How well do first-principles methods describe barytocalcite BaCa(CO3)2?

Highest zone-center phonon (calculated without LO-TO splitting): calculated: DFT-r2SCAN 1524 cm⁻¹ | lab: 1511 cm⁻¹ (295 K, Raman scattering)
Volume: calculated: MACE-MPA-0 (machine-learned potential) 13.94 Å³/atom; DFT-HSE06 13.54 Å³/atom; DFT-r2SCAN 13.34 Å³/atom; MACE-MPA-0+D3(BJ) (machine-learned potential) 13.5 Å³/atom; r2SCAN+rVV10 13.08 Å³/atom; DFT-PBE 13.86 Å³/atom; DFT-PBEsol 13.13 Å³/atom | lab: 13.32 Å³/atom (diffraction)
Density: calculated: DFT-HSE06 3.647 g/cm³; DFT-r2SCAN 3.7 g/cm³; r2SCAN+rVV10 3.78 g/cm³; DFT-PBE 3.56 g/cm³ | lab: 3.66 g/cm³ (barytocalcite, measured specific gravity, natural mineral); 3.7 g/cm³ (barytocalcite); 3.71 g/cm³ (barytocalcite); 3.65 g/cm³ (barytocalcite)